{"formula": "orthorhombic BeHgZnSe3", "sg": "Imm2, no. 44", "xc": "DFT (LDA)", "orientationally averaged effective hole mass (harmonic average) [m₀]": 0.179}
{"formula": "triclinic As4O7", "sg": "P-1, no. 2", "xc": "DFT-HSE06", "elastic-constant Debye temperature TD [K]": 294.1}
{"formula": "orthorhombic Cd2MgS2Se", "sg": "Imm2, no. 44", "xc": "SCAN+rVV10", "volume per atom [Å^3/atom]": 25.2}
{"formula": "tetragonal Ti2Rh2SbAs", "sg": "P-4m2, no. 115", "xc": "LDA (VWN)", "remark": "doubtful", "average electron effective mass [m₀]": 0.62}
{"formula": "tetragonal LaRu2SiAs", "sg": "I4mm, no. 107", "case": "-0.5% biaxial strain in the (001) plane", "xc": "HISS", "density of states N(E) averaged over approximately EF ± 0.2 eV [states/eV per atom]": 0.314, "energy relative to the unstrained structure [meV atom⁻¹]": 0.997, "direction-averaged in-plane stress σip (positive for tension) [GPa]": -1.770}
{"formula": "rhombohedral Nb2CSb", "sg": "R-3m, no. 166", "xc": "DFT-PBEsol", "volume per atom [Å^3/atom]": 15.7}
{"formula": "orthorhombic BWO", "sg": "Aea2, no. 41", "case": "-2.25% uniaxial strain along [010]", "xc": "r²SCAN+SOC", "volume per atom [Å^3/atom]": 13.8, "experimental value": "unstrained Bi2WO6 (Pca21): volume 13.55 Å³/atom (diffraction)"}
{"formula": "orthorhombic lanthanum silver oxysulfide", "sg": "Cmme, no. 67", "xc": "DFT-r2SCAN", "calculated bandgap [eV]": 2.10}
{"formula": "tetragonal SrSn2S3", "sg": "I4/mmm, no. 139", "xc": "PET-OMAD-S (machine-learned potential)", "lowest zone-centre optic mode frequency (negative when imaginary) [cm^-1]": -55.21}
{"formula": "orthorhombic SnGe8Si3", "sg": "Pmm2, no. 25", "xc": "GFN1-xTB (tight binding)", "remark": "without LO-TO splitting", "top zone-centre optical mode [cm^-1]": 420}
{"formula": "rhombohedral ordered In0.2Ga0.8P", "sg": "R3m, no. 160", "case": "+2% uniaxial strain along [0001]", "xc": "GFN1-xTB (tight binding)", "energy relative to the unstrained structure [meV atom⁻¹]": 3.462, "uniaxial stress (tension positive) [GPa]": 2.395}
{"formula": "orthorhombic titanium aluminide", "sg": "Pnma, no. 62", "xc": "DFT-PBEsol", "isotropic aggregate VS [km/s]": 4.240, "elastic-constant Debye temperature TD [K]": 558.8}
{"formula": "orthorhombic VAg", "sg": "Pmma, no. 51", "xc": "vdW-DF3-opt2", "density of states N(E) averaged over approximately EF ± 0.2 eV [states/eV per atom]": 0.963, "mean Fermi speed [10⁵ m/s]": 2.976}
{"formula": "rhombohedral ordered BaGa0.5Al0.5", "sg": "R3m, no. 160", "xc": "DFT-HSE06", "formation enthalpy [eV per atom]": -0.36}
{"formula": "Cu2CdSnSSe3", "sg": "Cm", "xc": "MACE-MPA-0 (machine-learned potential)", "K0 [GPa]": 52}
{"formula": "cubic BaPdTe", "sg": "F-43m, no. 216", "xc": "DFT-HSE06", "calculated minimum direct band gap [eV]": 1.465}
{"formula": "SrTa2O6", "sg": "P-31m", "xc": "MS0", "calculated bandgap [eV]": 4.79, "experimental value": "SrTa2O6 (phase not stated): band gap 4.4 eV (powder)"}
{"formula": "tetragonal Ta2VAlN2", "sg": "P4/nmm, no. 129", "xc": "DFT (LDA)", "formation enthalpy [eV per atom]": -0.95}
{"formula": "orthorhombic Be2Cd3SSe4", "sg": "Imm2, no. 44", "xc": "DFT-r2SCAN", "remark": "without LO-TO splitting", "top zone-centre optical mode [cm^-1]": 502}
{"formula": "orthorhombic InB4N5", "sg": "Imm2, no. 44", "case": "at 4.5 GPa", "xc": "DFT-HSE06", "calculated minimum direct band gap [eV]": 3.562}
{"formula": "Cu2Ni4Sn3Sb3", "sg": "R32", "xc": "DFT-PBEsol", "volume per atom [Å^3/atom]": 17.2}
{"formula": "rocksalt scandium mononitride", "case": "+3% uniaxial strain along [111]", "xc": "PET-MAD-S 1.6 (machine-learned potential)", "volume per atom [Å^3/atom]": 11.5, "experimental value": "unstrained ScN (Fm-3m): volume 10.94 Å³/atom (diffraction)"}
{"formula": "cubic aurous sulfide", "sg": "Pn-3m, no. 224", "xc": "DFT-PBEsol", "G_VRH [GPa]": 3.42, "E_Hill [GPa]": 10.13, "C11 [GPa]": 85.40, "C12 [GPa]": 79.98, "C44 [GPa]": 4.00}
{"formula": "hexagonal Zr2GeN", "sg": "P63/mmc, no. 194", "xc": "MS-PBEl", "formation enthalpy [eV per atom]": -1.19}